Compound; Space group; System; Theory; Remark; Result; experimental value
ordered Hf0.5Zr0.5CoAs; P-4m2; same cell size and shape as HfZrIr2As2; PET-OMat-S (machine-learned potential); without LO-TO splitting; ω_max(Γ) 205 cm-1; -
anticotunnite Li2O; -; (001)-plane biaxial strain: -2.4%; r2SCAN+D3(BJ)-ATM; -; atomic volume 7.1 Å3/atom; unstrained Li2O (Fm-3m): volume 8.22 Å³/atom (diffraction)
ordered In0.5Al1.5NAs; P3m1; +1.2% shear deformation between [1-100] and [11-20]; GGA-PBEsol; -; lowest optical-branch frequency at the BZ center (negative for an imaginary mode) 50.31 cm-1; -
YCdNS; R-3m; same cell size and shape as YZnNS; r2SCAN+D3(BJ); -; lowest optical-branch frequency at the BZ center (negative for an imaginary mode) 56.79 cm-1; -
ordered TiPtGe0.5Si0.5; R3m; -; PBEsol on HSE06 bands with spin–orbit coupling; -; "direction-averaged hole drift mobility at 300 K 74.43 cm²/Vs; in-plane (ab) hole mobility at 300 K 77.94 cm²/Vs; c-axis hole mobility at 300 K 67.39 cm²/Vs"; -
6H-SiC; P63mc; -; LC-ωPBE; -; calculated direct band gap 9.181 eV; SiC (cubic, F-43m): smallest direct gap 6.0 eV (300 K)
BaZnO2; P3121; -; DD-r2SCANH; -; calculated direct band gap 5.029 eV; -
ZrRuAl2; F-43m; -; GGA-PBEsol; -; "orientationally averaged effective hole mass (harmonic average) 0.451 mₑ; Hill shear modulus 41.90 GPa; VRH Young's modulus 115.6 GPa; elastic stiffness constant C11 173.0 GPa; elastic stiffness constant C12 152.0 GPa"; -
PbO; I4/m; -; TASK; -; calculated bandgap energy 2.68 eV; PbO (phase not stated): band gap 2.0 eV
Nb8Al; Fmmm; -; r2SCAN+D3(BJ); -; electronic density of states near the Fermi level (within about 0.2 eV) 0.923 states/eV per atom; -
CuNi2InSb; P3m1; -; r²SCAN; -; "electronic density of states near the Fermi level (within about 0.2 eV) 0.343 states/eV per atom; Drude plasma energy ħω_p averaged over directions 5.064 eV; free-carrier plasma energy in the ab plane 5.683 eV; c-axis unscreened plasma energy 3.513 eV; ρ0λ averaged over transport directions 13.39 10⁻¹⁶ Ω m²; basal-plane resistivity scaling figure of merit (ρ0λ) 11.12 10⁻¹⁶ Ω m²"; -
Ba2CaMoO6; C2/m; -; HSE; -; lowest optical-branch frequency at the BZ center (negative for an imaginary mode) 26.52 cm-1; -
MnFeAl2; P4/mmm; -; GGA-PBEsol; -; "lattice parameter along the a axis 2.851 Å; lattice constant c 5.914 Å; volumetric mass density 5.691 g/cm³; average nearest-neighbor distance ⟨dNN⟩ 2.469 Å; Fe–neighbour distance averaged over the 8 closest atoms 2.436 Å"; -
Ag5In; C2/m; -; r²SCAN; -; electronic density of states near the Fermi level (within about 0.2 eV) 0.280 states/eV per atom; -
TaMo2; Cmmm; -; GGA-PBEsol; -; atomic volume 16.0 Å3/atom; -
Li2YBiTe4; P2/m; -; GGA-PBEsol; -; static dielectric constant κ 39.1; -